Calculated properties

Task: estimate the r2SCAN+rVV10 result for HfTaTe4 in C2/m.
Answer: calculated bandgap 0.0 eV

In experiments on PtO2 (P-3m1), the band gap is 1.3 eV (film, optical).
Q: What does GW (G0W0 from r2SCAN) give for CdI2-type platinum dioxide?
A: The calculated bandgap is 2.8 eV.

Q: What does DFT (r2SCAN) give for V2Pd9Bi in P4/mmm?
A: The calculated bandgap is 0.0 eV.

Q: What does hybrid DFT (HSE06) give for C10H8Cu2N8 in P21/c?
A: The calculated bandgap is 1.8 eV.

Q: What does DFT (r2SCAN) give for Sc2AuN in Cmcm?
A: The calculated bandgap is 0.0 eV.

Task: estimate the hybrid DFT (HSE06) result for SmSnF7 in P21/c (remark: 4f levels left out).
Answer: calculated bandgap 7.7 eV

Q: What does r2SCAN+rVV10 give for Cs2Ag2ZrSe2S2 in C2?
A: The calculated bandgap is 2.3 eV.

Q: What does DFT (r2SCAN) give for PuPt2Si2 in P4/nmm?
A: The calculated bandgap is 0.0 eV.

Task: estimate the hybrid DFT (HSE06) result for C18H16O2 in P21/c.
Answer: calculated bandgap 3.6 eV

Task: estimate the hybrid DFT (HSE06) result for beta-copper pyroarsenate.
Answer: calculated bandgap 4.2 eV

Q: What does hybrid DFT (HSE06) give for KTlZnCl4 in P21/m?
A: The calculated bandgap is 5.3 eV.

Q: What does hybrid DFT (HSE06) give for NaTlRuF6 in P312?
A: The calculated bandgap is 2.3 eV.

Q: What does hybrid DFT (HSE06) give for delta′-dititanium nitride?
A: The calculated bandgap is 0.0 eV.

Q: What does hybrid DFT (HSE06) give for Sr3CdBr8 in C222?
A: The calculated bandgap is 4.8 eV.

Q: What does hybrid DFT (HSE06) give for CsKSnF4 in I4mm?
A: The calculated bandgap is 4.7 eV.

Task: estimate the hybrid DFT (HSE06) result for Ca3Sc2(SeO3)6 in R-3c.
Answer: calculated bandgap 5.4 eV